First-principles data

Crystal, Space group, System, Method, Remark, Result, observed
monoclinic GeSiN₂O, "Cm, No. 8", "neutral vacant Ge site, simulation box of 30 atoms", PBE, -, mean outward displacement of first-shell atoms from the defect site -0.003 Å; max. displacement of host atoms 0.287 Å, -
tetragonal ordered Hf₀.₅Zr₀.₅N, "P4/mmm, No. 123", -, LDA, -, bulk modulus K 293 GPa, -
monoclinic TiSnSe₄, "P2/m, No. 10", "two-dimensional crystal, 2-layer slab", LDA, -, workfunction 5.95 eV, -
GaBO2S, Ima2, "(010) surface, 13.5 Å film", PBE, doubtful: it includes the strain energy of another functional's geometry, surface energy σ 0.37 J/m2, -
(100)-oriented orthorhombic GaB₂N₃ surface, "Imm2, No. 44", 8.2 Å slab, rSCAN, -, ionization potential 6.07 eV, -
tetragonal Th₂AlH₄, "I4/mcm, No. 140", -, r2SCAN, -, a 7.643 Å; c-axis lattice parameter 6.504 Å, "a = 7.629, c = 6.517 Å (powder neutron diffraction)"
monoclinic CaMgH₄, "P2₁/m, No. 11", -, PBEsol, doubtful: it includes the strain energy of another functional's geometry, E_form -0.40 eV atom⁻¹, -
trigonal Ge₂Sc₂S₅, "P3̄m1, No. 164", "two-dimensional crystal, 2-layer slab", HSE06, -, theoretical lowest direct band-gap energy E_dir 1.407 eV, -
zinc-blende AlAs, "F4̄3m, No. 216", -, PBEsol, -, theoretical band gap 1.34 eV, band gap = 2.17 eV (298 K)
ilmenite NaSbO3, R-3, "(11-20) surface, 10.7 Å film", LDA, -, E_vac − E_CBM 5.17 eV, -
cubic Mg₃CTe, "Pm3̄m, No. 221", "neutral vacant C site, 40-atom supercell, elemental reference states", PBEsol, -, defect formation energy 1.35 eV, -
(101̄0)-oriented trigonal ZrTa₂C₃ surface, "P3̄m1, No. 164", 11.1 Å slab, PET-MAD-S 1.6 (machine-learned potential), -, surface energy σ 3.90 J/m2, -
PbHgTe2, P3m1, "sheet, 2 layers", rev-vdW-DF2, -, workfunction 5.36 eV, -
Sn3STe2, P-3m1, "(10-10) surface, 15.0 Å film", HSE03, "doubtful: the step to a band edge, which was taken from another method's bands, may not hold here", E_vac − E_CBM 4.16 eV, -
hexagonal ThRhAl, "P6̄2m, No. 189", -, PBEsol, -, DOS near E_F (about ±0.2 eV) 0.635 states/eV per atom; G_VRH 45.78 GPa; Young's modulus (Voigt–Reuss–Hill average) 122.7 GPa; c11 170.2 GPa; c12 82.27 GPa; c13 117.1 GPa, -
rock-salt TaC, Fm-3m, "(110) surface, 6.3 Å film", RPBE, -, theoretical band gap 0.00 eV, -
ZnInAlO4, R3m, "neutral Zn vacancy, 49-atom cell", PBE, -, total magnetization of the cell 2 μ_B; highest spin magnetic moment among all atomic sites 0.271 μ_B, -
SnGeS2Se2, Cm, "sheet, 1 layer", PBE+D3(BJ), -, cleaving energy 0.36 J/m2, -
Si2CGe, P3m1, -, LDA, -, DOS near E_F (about ±0.2 eV) 0.238 states/eV per atom, -
orthorhombic K₂MnTe₂, "Ibam, No. 72", "Sb dopant on a Te site, dopant: Sb, 25%", revTPSS, -, total magnetization of the cell 9 μ_B; highest spin magnetic moment among all atomic sites 4.057 μ_B, -
tetragonal ordered Hf₀.₂₅Ti₀.₇₅O₂, "I4̄2m, No. 121", -, PBEsol, -, mean atomic volume 10.1 Å3/atom, -
(110)-oriented diamond cubic Si surface, "Fd3̄m, No. 227", H-capped slab of thickness 7.7 Å, PBEsol, -, E_vac − E_CBM 3.63 eV, -
orthorhombic ordered Si₀.₅Sn₀.₅, "Amm2, No. 38", -, PBEsol, -, theoretical band gap 0.25 eV, -
(100)-oriented orthorhombic RuC₂ surface, "Pmmn, No. 59", 5.1 Å slab, PET-MAD-S 1.6 (machine-learned potential), "doubtful: the cells may differ in a second way, such as a distortion that only some of them made, so their differences needn't come from the stated change", surface energy σ 3.13 J/m2, -
hexagonal ordered Ta₀.₅Nb₀.₅N, "P6̄, No. 174", -, PBEsol, -, a 5.187 Å; c-axis lattice parameter 5.786 Å, -
beta-Ge₃N₄, "P6₃/m, No. 176", "neutral vacant N site (site 2 of 2), simulation box of 28 atoms", PBEsol+D3(BJ), doubtful, total magnetization of the cell 0.398 μ_B; highest spin magnetic moment among all atomic sites 0.019 μ_B, -
HfSTe, P3m1, "sheet, 1 layer", PET-MAD-S 1.6 (machine-learned potential), doubtful: it includes the strain energy of another functional's geometry, E_form -1.36 eV atom⁻¹, -
trigonal WSnS₂Se₂, "P3m1, No. 156", "neutral vacant Se site (next to 3 W), simulation box of 24 atoms", PBE, -, DOS near E_F (about ±0.4 eV) 0.378 states/eV per atom, -
ZnSe, -, "(112̄0) slab, around 8 angstroms thick, outermost selenium swapped out for tellurium", HSE06, -, theoretical band gap 3.10 eV, -
alpha-GeSe, "Pnma, No. 62", "two-dimensional crystal, 4-layer slab", rev-vdW-DF2, -, E_vac − E_CBM 3.92 eV, GeSe (Pnma): electron affinity = 4.27 eV (ionisation energy less the band gap)
hexagonal FeNiSn₂, "P6/mmm, No. 191", -, LDA, doubtful: it includes the strain energy of another functional's geometry, E_form -0.15 eV atom⁻¹, -
(001)-oriented monoclinic RuCoSi₂ surface, "P2₁, No. 4", 4.6 Å slab, PBEsol, -, workfunction 4.65 eV, -